Within DFT-r2SCAN, monoclinic LaCoAl11 (space group C2/m, #12) is found to have an enthalpy of formation of -0.22 eV per atom.

TaFe5 (space group F-43m) was studied in DFT-r2SCAN, where its plasma frequency ω_p equals 3.96 eV, its root-mean-square Fermi velocity equals 3.66 ×10⁵ m/s, its resistivity–mean free path product (ρλ) equals 12.0 ×10⁻¹⁶ Ω m² and its spin polarization of the current equals 12 %.

Within DFT-HSE06, orthorhombic SrS2 (strontium disulfide) (space group Immm, #71) is found to have a theoretical direct band gap of 2.65 eV and a theoretical E_g (with SOC) of 1.58 eV. Measurements on SrS2 (C2/c) find a band gap of 2.47 eV (nanostructure, diffuse reflectance).

tetragonal La2MnPd4As3 (space group P-4m2, #115) was studied in DFT-r2SCAN, where its electronic density of states at the Fermi level N(E_F) equals 0.44 per eV per atom.

PtCr2Te6 (space group P-31m) was studied in r²SCAN+rVV10, where its DOS at E_F with SOC equals 0.41 per eV per atom.

monoclinic Ba2BiO4 (space group C2, #5) was studied in DFT-r2SCAN, where its electron band mass equals 0.42 mₑ.

Within DFT-HSE06, orthorhombic Li5FeF8 (space group Cmmm, #65) is found to have a theoretical energy gap of 5.15 eV.

Within DFT-r2SCAN, LaAuZn3 (space group Cmcm) is found to have a volume-specific absorption cross-section σ_abs/V of a small sphere in H₂O (400–700 nm) of 24 μm²/μm³ and a volume-specific absorption cross-section σ_abs/V of a small sphere in H₂O (700–1350 nm) of 4.6 μm²/μm³.